Pt5Sc in P-62m, hexagonal was studied in r2SCAN, where its g(E_F) equals 0.89 per eV per atom.
Ca4PBr5 in C2/m was studied in r²SCAN+rVV10 shifted to the HSE06 gap, where its refractive index in the long-wavelength limit equals 1.96, its high-frequency dielectric constant ε_∞ equals 3.86, its index of refraction n for 589 nm light equals 2.05, its optical birefringence (λ → ∞) equals 0.032, its double refraction for 589 nm light equals 0.055 and its Abbe value equals 13.
Within r2SCAN, Cd3NpO6 in R-3 is found to have a formation energy from the elements of -2.0 eV/atom.
Gd2O5Si in C2/c, monoclinic was studied in r2SCAN, where its hole mass 2° off the c-axis equals 1.7 mₑ and its b-axis hole effective mass equals 20 mₑ.
Within r²SCAN+rVV10, Bi5La3Ti in P6_3/mcm, hexagonal is found to have an occupied Bi 6s band center relative to the Fermi level of -10.89 eV, a per-atom electron population of the occupied Bi(6p) states of 3.5 and an occupied Bi 6p band center relative to the Fermi level of -2.47 eV.
Within r2SCAN, Cs2F12ScZn3 in R-3m, rhombohedral is found to have a bare conduction-electron plasma energy E_p of 1.35 eV, a minimum unscreened plasma energy over polarizations of 0.09 eV, a lowest-energy plasmon of 1.22 eV, a spectral width of the transmission window above the plasmon of 6.85 eV, an α_s (opaque sample) of 86 % and a light transmittance τ_v of a 10 nm layer of 95 %.
Within r2SCAN, K2O5Ti2 in C2/m, monoclinic is found to have an average Bader charge of K of 0.86 e, an average Bader charge of Ti of 2.24 e and an average Bader charge of O of -1.24 e.
Within r2SCAN, PdRhSnZr in F-43m, cubic is found to have a Rh–Sn nearest-neighbor distance of 2.83 Å, a Zr–Pd nearest-neighbor distance of 2.83 Å and a Zr–Rh nearest-neighbor distance of 2.83 Å.
C6H18CaN2O7 in C2/c was studied in r²SCAN+rVV10, where its V/N equals 8 Å^3/atom. Experiment gives C6H18CaN2O7 (C2/c) a volume of 8.73 Å³/atom (213 K, diffraction).
La3HfSb5 in P63/mcm was studied in r²SCAN+rVV10, where its reflectance at 450 nm equals 49 %, its reflectance at 550 nm equals 49 %, its reflectance at 633 nm equals 50 % and its reflectance at 650 nm equals 49 %.
AgRhZn2 in P4/mmm, tetragonal was studied in r2SCAN, where its average interband dielectric loss factor ε″ over the 800–2500 nm band equals 15.
Pu2BrF4 in R-3m was studied in r²SCAN+U, where its g(E_F) equals 1.04 per eV per atom.
Within r2SCAN, ScNbRh2Bi2 in Pmn21 is found to have a Pugh's ratio B/G of 2.44, a longitudinal sound velocity of 4.47 km/s, a S-wave velocity V_S of 2.30 km/s, an average sound velocity of 2.58 km/s, a θ_Debye of 277 K and a κ_L,min of 0.66 W/(m·K).
Within r2SCAN, MgRh4Sc in F-43m, cubic is found to have a perceptual lightness L* of 87, an a* of -1, a colour coordinate b* of 4 and a CIELAB chroma C* of 4.
InMg4Sr5 in P4/mmm, tetragonal was studied in r2SCAN, where its absorption cross section per unit volume of a small sphere in water from 400 to 700 nm equals 34 μm²/μm³ and its absorption cross section per unit volume of a small sphere in water from 700 to 1350 nm equals 9.1 μm²/μm³.
Within r²SCAN+rVV10, C18H26N4O10S2 in P-1 is found to have a V_zz at the S nucleus of 4.30 ×10²¹ V/m², an EFG asymmetry (S) of 0.18, a magnitude of e²qQ/h at the S site of 7.21 MHz and a frequency of the uppermost S NQR line of 3.63 MHz.